According to PBEsol, Ce3ZrO8 (space group C2/m, monoclinic) has a theoretical min. direct gap of 2.049 eV.

At the GW (G0W0@PBE) level, CsCl-type CsBr (space group Pm-3m) shows a theoretical min. direct gap of 6.914 eV. In the lab, CsBr (Pm-3m) shows a band gap of 7.3 eV.

According to PBE, an ultrathin sheet of hafnium diselenide has a theoretical min. direct gap of 1.491 eV.

According to PBEsol, PbCdSSe (space group P3m1, trigonal) has a theoretical min. direct gap of 1.472 eV.

According to PBE, BaCu2PBr (space group I4mm, tetragonal) (biaxially strained by +2% in the (001) plane) has a theoretical min. direct gap of 0.931 eV.

According to HSE06, ordered MgS0.5Se0.5 (space group P-4m2, tetragonal) has a theoretical min. direct gap of 3.856 eV.

According to PBE, ordered Hf0.5Zr0.5GeO4 (space group I-4, tetragonal) ((001) biaxial strain, ε∥ = +1.5%, ε⊥ = 0) has a theoretical min. direct gap of 3.953 eV.

At the GW (G0W0@PBE) level, titanium dioxide (space group P42/nmc, tetragonal) (lattice fixed to that of HfO2) shows a theoretical min. direct gap of 3.197 eV. In experiments on unstrained TiO2 (anatase, I41/amd), the smallest direct gap is 3.5 eV.

At the PBE level, K2PbAs2 (space group Ibam, orthorhombic) shows a theoretical min. direct gap of 0.529 eV.

At the GW (G0W0@PBE) level, gallium nitride (space group P63/mmc, hexagonal) shows a theoretical min. direct gap of 2.669 eV. Experimentally, GaN (P63mc) has a band gap of 3.39 eV (bulk).

According to HSE06, P2Te3 (space group Pnma, orthorhombic) (biaxially strained by -1% in the (100) plane) has a theoretical min. direct gap of 0.607 eV.

According to HSE03, In2O3 (space group Fdd2) has a theoretical min. direct gap of 1.664 eV. In the lab, In2O3 (Ia-3) shows a band gap of 2.6 eV.